Simulation summary

CoNiSi4 (R-3m) (uniaxially strained by +3% along [0001]) was studied in GGA-PBEsol, where its V/N equals 12.8 Å³ per atom.

Within optB88-vdW, TiGe2 (I4/mmm) is found to have a V/N of 16.9 Å³ per atom. Experimentally, TiGe2 (Fddd) has a volume of 15.97 Å³/atom (diffraction).

Within PBE+D3, C (Ia-3) is found to have a V/N of 5.6 Å³ per atom. Experiment gives C (Fd-3m) a volume of 5.67 Å³/atom (293 K, diffraction).

Fe2Pt3 (R-3m) (-1% biaxial strain in the (0001) plane) was studied in DFT-LDA, where its relative change in the (0001) interplanar spacing equals 2.365 %.

Within GGA-PBE, Y2Co11Ni6 (R-3m) is found to have a V/N of 12.6 Å³ per atom.

Within HSE06@PBE, SiGeO4 (Cmmm) is found to have a calculated energy band gap of 4.63 eV.

TiSiO4 (P2) was studied in HSE06 hybrid DFT, where its calculated energy band gap equals 5.29 eV.

Within GGA-PBE, hexagonal NiSe is found to have a density of electronic states g(E) within roughly 0.2 eV on either side of the Fermi level of 0.621 states/eV per atom and a ⟨vF⟩ of 4.467 10⁵ m/s.

CuMnTiO4 (Imma) was studied in r2SCAN meta-GGA, where its largest on-site spin moment equals 3.870 μ_B.

InGa3Sb3As (P3m1) was studied in PET-OMAD-S (machine-learned potential), where its shear modulus (VRH average) equals 23.02 GPa, its Hill Young's modulus EH equals 59.51 GPa, its c11 equals 77.90 GPa, its c12 equals 33.52 GPa, its c13 equals 26.61 GPa and its c33 equals 102.6 GPa.

Within GGA-PBEsol, LaCrGe3 (P6_3/mmc) (antiferromagnetic order between adjacent (0001) planes) is found to have a density of electronic states g(E) within roughly 0.2 eV on either side of the Fermi level of 0.630 states/eV per atom and a largest on-site spin moment of 1.827 μ_B. In experiments on LaCrGe3 (hexagonal BaNiO3-type, P63/mmc), the ordered moment is 1.25 μB (for Cr).

IrMn (P4/mmm) (under biaxial strain of +1.2% in the (001) plane) was studied in GGA-PBEsol, where its relative change in the (001) interplanar spacing equals -0.933 %.

Within GGA-PBE, SnSi7 (R3m) (under biaxial strain of +2% in the (0001) plane) is found to have a lattice constant a of 4.043 Å, a lattice constant c of 38.73 Å, a density ρ of 2.865 g/cm3, a mean distance to the closest neighbouring atom of 2.398 Å, a minimum distance from Si to its nearest neighbors of 2.356 Å and a longest Si bond length in the first coordination shell of 2.621 Å.

Na2SnMoO6 (R-3) was studied in SCAN (remark: doubtful: it includes the strain energy of another functional's geometry), where its ΔHf equals -2.07 eV atom⁻¹.

CdZn3S4 (Pm) was studied in GGA-PBEsol, where its ΔHf equals -0.75 eV atom⁻¹.

Within GGA-PBE, KBiZr2O6 (Pmm2) (uniaxially strained by +1.2% along [010]) is found to have a longest Zr bond length in the first coordination shell of 2.249 Å and a mean transverse strain ε_trans of -0.379 %.

GeSiN2O (Cm) was studied in GGA-PBEsol, where its V/N equals 12.9 Å³ per atom.

Within r2SCAN meta-GGA, Mg3ZnO4 (Pm-3m) ([001]–[110] shear strain: +3.6%) is found to have an E(ε) − E(0) of 5.297 meV atom⁻¹ and a shearing stress (τ) of 5.031 GPa.

NbRu2IrO8 (Imm2) (at p = 5 GPa) was studied in r²SCAN+D3(BJ)-ATM, where its density of electronic states g(E) within roughly 0.4 eV on either side of the Fermi level equals 0.448 states/eV per atom.

B2NAs (R3m) was studied in WC, where its V/N equals 9.7 Å³ per atom.

Within r2SCAN meta-GGA, In2Sb2Se3Te3 (Imm2) is found to have a lattice constant a of 4.238 Å, a b lattice parameter of 5.992 Å, a lattice constant c of 22.43 Å, a density ρ of 6.371 g/cm3, a mean distance to the closest neighbouring atom of 2.907 Å and a minimum distance from Te to its nearest neighbors of 2.992 Å.

Within GGA-PBEsol, PdCu5Sn2 (Pm) (uniaxially strained by -1% along [100]) is found to have a density of electronic states g(E) within roughly 0.2 eV on either side of the Fermi level of 0.309 states/eV per atom, an E(ε) − E(0) of 0.509 meV atom⁻¹ and a uniaxial stress (tension positive) of -1.253 GPa.

Within GGA-PBE, Hf2NbMoN4 (P3m1) (under biaxial strain of +0.8% in the (0001) plane) is found to have a density of electronic states g(E) within roughly 0.2 eV on either side of the Fermi level of 0.509 states/eV per atom, an E(ε) − E(0) of 2.091 meV atom⁻¹ and a mean biaxial stress (tension positive) of 3.443 GPa.

Co6ZrSiGe5 (P6mm) (at p = 2.5 GPa) was studied in GGA-PBE, where its density of electronic states g(E) within roughly 0.4 eV on either side of the Fermi level equals 0.719 states/eV per atom.